Calculated properties

Compound & Space group & Case & Method & Remark & Result & experimental value \\
\hline
tetragonal CsO2 & I4/mmm & - & RPBE & - & formation energy -0.77 eV atom⁻¹ & formation enthalpy -297 kJ/mol (298 K) \\
benitoite (BaTiSi3O9) & - & - & B3LYP & - & calculated E_gap 5.17 eV & - \\
cubic Au2HfAl & Fm-3m, #225 & - & HSE06 & - & average volume per atom 17.7 Å^3/atom & - \\
Magnéli phase Ti4O7 & - & - & HSEsol & - & average volume per atom 10.4 Å^3/atom & volume 10.59 Å³/atom (diffraction) \\
hausmannite (Mn3O4) & - & - & rev-vdW-DF2 & - & effective isotropic shear modulus μ 42.2 GPa; aggregate Young's modulus 114 GPa; isotropic Poisson's ratio 0.353; elastic constant C11 239 GPa; elastic constant C12 93.2 GPa; elastic constant C13 97.0 GPa & - \\
B2 RhAl & - & - & optB86b-vdW & - & formation energy -1.07 eV atom⁻¹ & formation enthalpy -212.7 kJ/mol (powder, direct synthesis calorimetry) \\
orthorhombic MnNb2O6 & Pbcn, #60 & - & r²SCAN+D3 & D3 may have made this false & Mn spin magnetic moment m_s 4.11 μ_B & - \\
B2 ZrCo & Pm-3m & on the r2SCAN structure & RPA & from hcp Zr and ferromagnetic hcp Co & formation energy -0.23 eV atom⁻¹ & formation enthalpy -0.371 eV/atom (298 K, direct synthesis calorimetry) \\
rhombohedral SbI3 & R-3, #148 & geometry: r2SCAN-rVV10 & G₀W₀@HSE06 & - & calculated minimum direct energy gap 3.11 eV & band gap 2.3 eV \\
trigonal Pb5Ge3O11 & P3, #143 & - & HSE06 & - & calculated E_gap 3.67 eV & band gap 3.2 eV (single crystal, approximate) \\
chalcopyrite LiInTe2 & - & - & LAK & - & average volume per atom 35.1 Å^3/atom & - \\
wurtzite ZnO & - & - & r²SCANh & the highest of several in any direction & longitudinal-optical (LO) phonon frequency at the Brillouin zone center 588 1/cm & zone-centre LO phonon 574 cm⁻¹ (wurtzite, A1, bulk, Raman) \\
cubic Laves phase LaAl2 & Fd-3m, #227 & - & r²SCAN+D4 & - & a-axis length 8.106 Å & a = 8.149 Å (powder XRD) \\
Heusler Ni2TiGa & Fm-3m, #225 & - & revTPSS & - & net spin moment 0.00 μ_B/atom & - \\
zinc-blende BP & F-43m, #216 & - & r2SCAN & without LO-TO splitting & top zone-centre optical mode 819 1/cm & highest zone-centre phonon 794 cm⁻¹ (zinc blende, 300 K, Raman scattering) \\
orthorhombic SbSeI & Pnma, #62 & - & r²SCAN+rVV10 & the highest of several in any direction & longitudinal-optical (LO) phonon frequency at the Brillouin zone center 223 1/cm & - \\